According to N12, a neutral Li interstitial defect in potassium tantalum oxide [R-3] (40-atom cell, from the pure elements) has a defect formation energy of 0.98 eV.
At the PBEsol level, a neutral Li interstitial defect in BiO3Sr [R3] (30-atom cell, from the pure elements) shows a defect formation energy of -1.35 eV.
At the r²SCAN level, the (010) surface of AgGaO2 [Pna21] (7.1 Å film) shows an ionization energy of 6.35 eV.
At the HSE06 level, SrCd2PbTe4 [P2/m] shows a theoretical band gap of 0.41 eV.
At the B3PW91 level, Mn substituting for Cu in AsCuSe2 [Pnma] (12.5% Mn) (remark: doubtful: the moment doesn't fit the electron count, so bands are partly filled on this k-mesh) shows a theoretical gap between filled and empty levels of 0.000 eV, a net spin moment of the cell of 5 μB and a largest spin moment on one atom of 4.373 μB.
At the HSE06 level, the (11-20) facet of AuNiPdSn2 [P3m1] (8.7 Å film) (remark: doubtful) shows a density of states within about 0.2 eV of the Fermi level of 0.306 states/eV per atom.
At the PET-OMat-S (machine-learned potential) level, a neutral Nb vacancy in C4Mo2NbTi [P-1] (32-atom cell, from the pure elements) shows a defect formation energy of 3.64 eV.
According to HSE06, Co4SSb4Te3 [P1] (remark: doubtful: the average over energy may be far from the value at the Fermi level itself, and can even change the other way) has a density of states within about 0.4 eV of the Fermi level of 0.136 states/eV per atom.
According to LDA, the (100) surface of Fe7Si [I4/mmm] (3.9 Å film) has a density of states within about 0.2 eV of the Fermi level of 1.185 states/eV per atom, a spin polarisation near the Fermi level of -31.69 % and a largest spin moment on one atom of 2.435 μB.
At the r2SCAN+rVV10 level, Tl substituting for In in Al2GaInSb4 [I-4] (1 in 5) shows a theoretical widest gap near the Fermi level of 0.965 eV and a theoretical gap between filled and empty levels of 0.965 eV.
According to HSE06, uranium trisilicide [Pm-3m] has a theoretical band gap of 0.00 eV. Experimentally, USi3 (Pm-3m) has a band gap of 0 eV (a metal, no gap).
At the HSE06 level, Al substituting for Zn (5-fold site) in Ag3Sr3Zn8 [C2/m] (1 in 16) shows a substitution energy of -0.07 eV.
At the WC level, a (101) slab of PdTi2 (about 12 Å thick) shows a work function of 2.79 eV.
According to HSE06, Cd3Mg3S5Te [Cm] has a theoretical widest gap near the Fermi level of 2.108 eV and a theoretical gap between filled and empty levels of 2.108 eV.
At the HSE06 level, AsIn2PS4Se4 [C2] shows a theoretical band gap of 2.44 eV.
According to r²SCAN, a neutral C vacancy in C2SiV3 [P63/mmc] (48-atom cell) has a density of states within about 0.4 eV of the Fermi level of 0.630 states/eV per atom.